Mo4Se5Te3 [Pm], (001) in-plane biaxial strain of -1.5%, no out-of-plane cell relaxation by HSE06 → calculated smallest direct gap 1.274 eV
B20 ruthenium monosilicide, (001) in-plane biaxial strain of -2.25%, no out-of-plane cell relaxation by PBE → avg. NN distance rNN 2.382 angstrom, shortest Ru–neighbor distance in the first coordination shell 2.382 angstrom, longest center-to-vertex distance in the Ru coordination polyhedron 2.870 angstrom
BST 50/50 [Cm], +3.6% shear, axes [100] and [010] by rigid-ion Morse (force field) (remark: doubtful) → strain-induced change in total energy 2.721 meV/atom, shearing stress 1.952 GPa
Al2GaInAsP2Sb [Pm], +2.25% shear, axes [001] and [010] by PBE → calculated smallest direct gap 0.284 eV
NiMnP2S6 [C2], -3.6% (001) biaxial strain by rev-vdW-DF2 → lattice parameter a 5.672 angstrom, b-axis lattice constant 9.834 angstrom, lattice parameter c 6.686 angstrom, crystal density 3.410 g/cm^3, avg. NN distance rNN 2.110 angstrom, shortest S–neighbor distance in the first coordination shell 2.024 angstrom
InScN2 [P3m1] by PBE → electron band mass 0.55 m₀
NiLuGe2 [Immm] by PBE → cell volume per atom 17 Å³/atom [expt.: volume 16.95 Å³/atom (293 K, diffraction)]
manganous chloride [C2/m], -3% (001) biaxial strain by HSE06 → magnetization M 0.0 μ_B/atom
KCuO [I4/mmm] by r2SCAN → ΔHf -1.1 eV/atom
WC-type niobium(III) nitride, +2.25% (0001) biaxial strain by SCAN → DOS within ~0.2 eV of EF 0.102 states/eV per atom, strain-induced change in total energy 24.62 meV/atom, half-trace of the in-plane stress tensor (compression negative) 15.89 GPa
Ga2InScO6 [R3] by PBE → electron band mass 0.29 m₀
AlSc2N3 [Immm], +2.25% shear, axes [001] and [100] by PBEsol → avg. NN distance rNN 2.099 angstrom, shortest Sc–neighbor distance in the first coordination shell 2.140 angstrom, longest center-to-vertex distance in the Sc coordination polyhedron 2.254 angstrom
Hf5Ge3 [P63/mcm], -1.5% (10-10) biaxial strain by r2SCAN → lattice parameter c 5.439 angstrom, crystal density 12.47 g/cm^3, avg. NN distance rNN 2.704 angstrom, shortest Hf–neighbor distance in the first coordination shell 2.688 angstrom, longest center-to-vertex distance in the Hf coordination polyhedron 3.525 angstrom, (10-10) out-of-plane strain 0.970 % [expt.: unstrained Hf5Ge3 (P63/mcm): c = 5.542 Å (polycrystal, powder X-ray diffraction)]
Ti2CO2 [I-4m2], +3% uniaxial deformation along [100] by GW (G0W0@PBE) → calculated band-gap energy 1.7 eV
Zr3Cl4F2, two-dimensional structure, in-plane uniaxial ε = -0.75%, ⊥ shortest lattice translation by PBEsol → ionization energy 4.0 eV
B2 CoAl [Pm-3m], on the lattice of CoFe by EAM (force field) → Voigt–Reuss–Hill shear modulus 70.94 GPa, E_VRH 195.5 GPa, elastic stiffness c11 299.3 GPa, elastic stiffness c12 249.9 GPa, elastic stiffness c44 138.7 GPa [expt.: unstrained CoAl (Pm-3m): Young's modulus 300 GPa]